DFT results

Task: estimate the DFT-PBE result for a (010) slab of AlGaTlP3 (space group #44) (6.0 Å thick).
Answer: theoretical band-gap energy 0.40 eV

Task: estimate the DFT-PBEsol result for a (100) slab of perovskite ScLaO3 (8.6 Å thick).
Answer: theoretical band-gap energy 3.62 eV
Experimentally, bulk ScLaO3 (Pnma) has a band gap of 6.0 eV (onset of optical conductivity).